DFT results

BaTm2O4 (space group Pnma) by r2SCAN (remark: 4f moments left out) -> magnetic moment 0.00 μB per atom
LaY$_2$GaO$_6$ (space group Pmmm, orthorhombic) by r2SCAN -> magnetic moment 0.00 μB per atom
Al$_2$ZrO$_5$ (space group C2/c, monoclinic) by r2SCAN -> magnetic moment 0.00 μB per atom
YSi$_2$N$_3$ (space group Ima2, orthorhombic) by r2SCAN -> magnetic moment 0.00 μB per atom
In$_2$GeTe (space group I$\bar{4}$2d, tetragonal) by r2SCAN+rVV10 -> magnetic moment 0.00 μB per atom
FeInO$_3$ (space group C2/m, monoclinic) by r2SCAN -> magnetic moment 0.00 μB per atom
Ti$_2$O$_2$(BO$_3$) (space group Cmcm, orthorhombic) by r2SCAN (remark: the magnetic order is undecided) -> magnetic moment 0.12 μB per atom
V$_4$ZnSi$_3$ (space group I4/mcm, tetragonal) by r2SCAN -> magnetic moment 0.00 μB per atom
KNbMoO$_6$ (space group Cc, monoclinic) by r2SCAN+rVV10 -> magnetic moment 0.00 μB per atom
ordered Mg$_{0.125}$Hg$_{0.875}$Te (space group R3m, rhombohedral) by r2SCAN+rVV10 -> magnetic moment 0.00 μB per atom
Mg$_4$Mn$_3$Ga$_3$ (space group R3, rhombohedral) by r2SCAN -> magnetic moment 0.29 μB per atom
Zn$_3$Fe$_{14}$O$_{24}$ (space group Imm2, orthorhombic) by r2SCAN+U -> magnetic moment 0.98 μB per atom
LiMnGe (space group P6$_3$/mmc, hexagonal) by r2SCAN -> magnetic moment 1.31 μB per atom
SrTaSO$_7$ (space group C2/m, monoclinic) by r2SCAN -> magnetic moment 0.00 μB per atom
Pd$_4$H$_3$ (space group Pm$\bar{3}$m, cubic) by LDA -> magnetic moment 0.00 μB per atom
Mg$_3$O$_2$Se (space group I4/mmm, tetragonal) by r2SCAN+rVV10 -> magnetic moment 0.00 μB per atom
YCrMoN$_4$ (space group P2/m, monoclinic) by r2SCAN (remark: the magnetic order is undecided) -> magnetic moment 0.38 μB per atom
Sr4SnTe4Se (space group R3m) by HSE06+D3 -> magnetic moment 0.00 μB per atom
Gd2UO6 (space group Immm) by r2SCAN -> magnetic moment 0.00 μB per atom
K$_3$LiMgMn$_2$Zn$_7$InP$_9$ (space group Cm, monoclinic) by r2SCAN -> magnetic moment 0.00 μB per atom
Fe$_2$MoO$_6$ (space group P4$_2$/mnm, tetragonal) by r2SCAN+U -> magnetic moment 0.00 μB per atom
AgFeO(SeO$_3$) (space group P2$_1$2$_1$2$_1$, orthorhombic) by r2SCAN+U+rVV10 -> magnetic moment 0.00 μB per atom
TmAl$_3$C$_3$ (space group P6$_3$/mmc, hexagonal) by r2SCAN (remark: 4f moments left out) -> magnetic moment 0.00 μB per atom
Sc5MgSi (space group Pbcm) by r2SCAN (remark: the magnetic order is undecided) -> magnetic moment 0.09 μB per atom
Cr2CuAs2 (space group P4/nmm) by r2SCAN+rVV10 -> magnetic moment 0.00 μB per atom
D024 TiNi$_3$ by r2SCAN -> magnetic moment 0.00 μB per atom
VMn$_2$ (space group I4/mmm, tetragonal) by PBEsol -> magnetic moment 0.00 μB per atom
Ru3P4 (space group C2/m) by r2SCAN+rVV10 -> magnetic moment 0.00 μB per atom
β-BaZn$_2$P$_2$ by HSEsol -> magnetic moment 0.00 μB per atom
BaYNiO$_4$ (space group Pmmm, orthorhombic) by r2SCAN+U (remark: the magnetic order is undecided) -> magnetic moment 0.14 μB per atom
CeVO$_4$ (space group P2$_1$/c, monoclinic) by r2SCAN (remark: the magnetic order is undecided) -> magnetic moment 0.17 μB per atom
SmMn$_2$Ge$_2$ (space group I4/mmm, tetragonal) by r2SCAN (remark: 4f moments left out) -> magnetic moment 0.00 μB per atom; vs observed: saturation moment per atom 0.74 μB (tetragonal ThCr2Si2-type, FM-2, single crystal, 2 K, vibrating sample magnetometry)